DFT results

* GaTaSe4 (P2/m), +3% uniaxial strain along [001]: rev-vdW-DF2 volume 24.1 Å³ per atom
* Ti4CoBi2 (I4/mcm, no. 140): PBE volume 19.6 Å³ per atom
* PtCrO2 (C2/m, no. 12), uniaxial strain ε = +3.6% along [001]: MACE-MPA-0 (machine-learned potential) (remark: doubtful: it relaxed to a cell whose proportions differ from the given one's by over 8%) volume 12.0 Å³ per atom
* tetragonal palladium(II) oxide (P42/mmc, no. 131): LDA volume 12.0 Å³ per atom; vs experiment: volume 12.23 Å³/atom (diffraction)
* Li3P (Fm-3m): r2SCAN+D3(BJ) volume 12.7 Å³ per atom; vs experiment: Li3P (P63/mmc): volume 14.63 Å³/atom (167 K, diffraction)
* HgZn4Se3Te2 (R3m, no. 160): PBEsol volume 25.7 Å³ per atom
* Cd4SeTe3 (P1), Cm order with 42% unlike pairs: PET-OMat-S (machine-learned potential) volume 34.7 Å³ per atom
* InAl2N3 (Cm, no. 8), +0.8% isotropic strain within the (100) plane: PET-OMat-S+D3(BJ) (machine-learned potential) volume 12.1 Å³ per atom
* AlSn (P3m1, no. 156): PBE volume 23.0 Å³ per atom
* beta-strontium disilicide, -3% isotropic strain within the (110) plane: RPBE volume 22.8 Å³ per atom; vs experiment: unstrained SrSi2 (I41/amd): volume 22.63 Å³/atom (diffraction)
* MnWO4 (manganese tungstate) (P2/c, no. 13), NM calculation: PBEsol volume 9.8 Å³ per atom; vs experiment: MnWO4 (P2/c): volume 11.50 Å³/atom (diffraction)
* GaAl2N3 (Cm, no. 8), Cm site ordering, fraction of unlike pairs = 44%: PBE volume 11.0 Å³ per atom
* WN (tungsten mononitride) (P63/mmc, no. 194), -1.5% isotropic strain within the (0001) plane: PET-OMat-S (machine-learned potential) volume 10.1 Å³ per atom; vs experiment: unstrained WN (P-6m2): volume 10.23 Å³/atom (diffraction)
* W3MoSe8 (Pmm2, no. 25), +1.5% isotropic strain within the (010) plane: CHGNet 0.3.0+D3(BJ) (machine-learned potential) volume 20.3 Å³ per atom
* InScN2 (P3m1), at 6 GPa: PBE volume 14.6 Å³ per atom
* In4Al2P5Sb (Pm, no. 6): PBE+D3(BJ) volume 25.1 Å³ per atom
* antifluorite magnesium plumbide: LDA volume 25.6 Å³ per atom; vs experiment: volume 26.62 Å³/atom (diffraction)
* BaSrTi2O6 (BST50) (P4/mmm, no. 123): CHGNet 0.3.0 (machine-learned potential) volume 12.7 Å³ per atom
* SrRuO3 (SRO) (Imma, no. 74), P = 5 GPa: PET-OMat-S (machine-learned potential) volume 12.1 Å³ per atom; vs experiment: SrRuO3 (Pnma) at ambient pressure: volume 12.08 Å³/atom (diffraction)
* Ge5Si9 (R3m, no. 160): PET-MAD-S 1.6 (machine-learned potential) volume 21.0 Å³ per atom
* CsLaSi4 (Pmmm, no. 47): PBEsol volume 27.1 Å³ per atom
* LiBiGe2O6 (P4/mmm, no. 123): PET-OMAD-S (machine-learned potential) volume 10.6 Å³ per atom
* ZrSn3S8 (R-3m, no. 166), uniaxial strain ε = +1.2% along [0001]: PBEsol volume 23.3 Å³ per atom
* La2Sn (P63/mmc, no. 194): PBE volume 32.3 Å³ per atom
* L12 Pd3Fe (Pm-3m): PBEsol volume 14.0 Å³ per atom
* TiSiO4 (titanium orthosilicate) (Cmmm, no. 65), -1.6% isotropic strain within the (010) plane: PBE volume 9.1 Å³ per atom
* AgGaSeTe (Cc, no. 9): PBEsol volume 27.0 Å³ per atom
* SnGe5Si2 (P3m1, no. 156), P3m1 site ordering, fraction of unlike pairs = 40%: PBEsol volume 23.4 Å³ per atom
* cristobalite-type boron phosphate: r2SCAN+D4 volume 10.4 Å³ per atom; vs experiment: volume 10.38 Å³/atom (diffraction)
* Nb2O5 (niobium(V) oxide) (Pmmn, no. 59), uniaxial strain ε = -1% along [001]: PBEsol volume 13.8 Å³ per atom; vs experiment: unstrained Nb2O5 (C2/c): volume 11.91 Å³/atom (diffraction)
* Sn2GeSi (P-4m2), +1% uniaxial strain along [110]: r²SCAN volume 28.0 Å³ per atom
* Pd3Au3Sn2 (Pmm2): r²SCAN volume 17.4 Å³ per atom